Computed values

compound  symmetry  observed  theory  remark  result
Cu12Sb4S13 tetrahedrite  -  a = 10.327 Å (tetrahedrite, 298 K, X-ray diffraction)  HSE06+D3  -  unit-cell edge length a 10.194 Å
diaspore (aluminum oxide hydroxide)  Pnma  a = 9.421, b = 2.845, c = 4.401 Å (diffraction, on the paper's own axes)  RPBE  -  unit-cell edge length a 9.613 Å; b 2.896 Å; c-axis length 4.508 Å
ZrO2  P42/nmc  electronic permittivity = 4.9 (tetragonal, orientation average)  revPBE+D3  -  electronic contribution to the dielectric constant 5.49
Th2Cu3K3S7  Cmcm  Th2Cu3K3S7 (Pbcn): volume = 23.32 Å³/atom (273 K, diffraction)  GGA-PBE  -  atomic volume 24.2 Å³ per atom
AlNdGe  I4_1md  a = 4.236, c = 14.657 Å (LaPtSi-type tetragonal, 300 K, powder XRD)  revTPSS  -  unit-cell edge length a 4.216 Å; c-axis length 14.670 Å
silver tungsten oxide (Ag2WO4)  Pnn2  Ag2WO4 (phase not stated): formation enthalpy = -221.2 kcal/mol (298 K)  r²SCAN+rVV10  -  ΔE_f -1.43 eV atom⁻¹
AlTi4N3  P63/mmc  -  r²SCAN, harmonic  the same as without the splitting, since it is a metal in r²SCAN  NAC-corrected ω_max at Γ 612 cm^-1
pyrite-type platinum diantimonide  Pa-3  -  r²SCAN+rVV10  -  bulk modulus B_0 123 GPa